Calculations on cubic spinel zinc gallate with vdW-DF-cx yield a B0 of 183 GPa. When ZnGa2O4 (Fd-3m) is measured, the bulk modulus is 233 GPa (spinel).
With revPBE, we obtain for gamma-Ge3N4 (Fd-3m) a B0 of 203 GPa. Experimentally, it has a bulk modulus of 295 GPa (γ, spinel, equation of state).
With r2SCAN0, we obtain for Sr2(VO)3(SeO3)5 (Pnma) an E_form of -1.9 eV per atom.
With revTPSS, we obtain for tetragonal Mn2B (I4/mcm) an E_form of -0.5 eV per atom. In the lab, Mn2B (I4/mcm) shows a formation enthalpy of -91.6 kJ/mol (tetragonal, 298 K).
Calculations on orthorhombic potassium metavanadate (KVO₃) (Pbcm, no. 57) with r2SCAN+rVV10 yield an E_form of -2.6 eV per atom. Experimentally, it has a formation enthalpy of -1170 kJ/mol, or -2.425 eV/atom (orthorhombic).
Calculations on zircon-type erbium orthovanadate with vdW-DF3-opt2 yield a modulus of elasticity in shear (isotropic) of 54.4 GPa, an effective isotropic Young modulus Y of 145 GPa, an orientation-averaged Poisson's ratio of 0.333, an elastic stiffness constant C11 of 267 GPa, an elastic stiffness constant C12 of 54.1 GPa and an elastic stiffness constant C13 of 88.9 GPa. Experimentally, it has a C11 of 256.6 GPa (Brillouin scattering), a C12 of 53 GPa (Brillouin scattering) and a C13 of 79 GPa (Brillouin scattering).
With revPBE, we obtain for orthorhombic Na₂ZnSn₂S₆ (Fdd2, no. 43) a cell length a of 13.284 Å, a b lattice parameter of 24.500 Å and a c of 7.600 Å. In the lab, it shows a = 12.951, b = 23.58, c = 7.285 Å (293 K, diffraction, on the paper's own axes).
Calculations on Li2SiO3 (Cmc21) (on the r2SCAN structure) with B3LYP yield a theoretical E_gap of 7.6 eV.
Calculations on B2 RhGa with HSE06 yield a V/N of 13 Å3/atom. Experimentally, RhGa (Pm-3m) has a volume of 13.55 Å³/atom (diffraction).
With HSEsol, we obtain for Heusler Ni₂NbSn a cell length a of 6.080 Å. When Ni2NbSn (Fm-3m) is measured, a = 6.16 Å (experimental value quoted from Boff 1996).
With rev-vdW-DF2, we obtain for body-centered cubic molybdenum a modulus of elasticity in shear (isotropic) of 122 GPa, an effective isotropic Young modulus Y of 318 GPa, an orientation-averaged Poisson's ratio of 0.304, an elastic stiffness constant C11 of 477 GPa, an elastic stiffness constant C12 of 166 GPa and an elastic stiffness constant C13 of 166 GPa. As measured, it has a shear modulus of 119.64 GPa (polycrystal, 298 K), a Young's modulus of 324 GPa (bcc, 298 K), a Poisson's ratio of 0.31 (bcc, 298 K), a C11 of 450 GPa (bcc) and a C12 of 173 GPa (bcc).
With HSE06, we obtain for Y₃Sc₂Al₃O₁₂ garnet a cell length a of 12.321 Å. In the lab, it shows a = 12.324 Å.
Calculations on orthorhombic barium hydride (BaH₂) (Pnma, no. 62) with vdW-DF2 yield an E_form of -0.7 eV per atom. When it is measured, the formation enthalpy is -40.96 kcal/mol, or -0.5921 eV/atom (298 K).
Calculations on LaB6 (Pm-3m) with optB88-vdW yield a B0 of 175 GPa. In the lab, LaB6 (Pm-3m) shows a bulk modulus of 173 GPa (CaB6 type).
Calculations on zinc-blende ZnTe with r2SCAN+rVV10 yield a cell length a of 6.082 Å. Measurements on it find a = 6.101 Å.
Calculations on hcp dysprosium with r2SCAN yield a B0 of 42 GPa. Experiment gives Dy (P63/mmc) a bulk modulus of 38.4 GPa (measurement temperature between 1 and 300 K).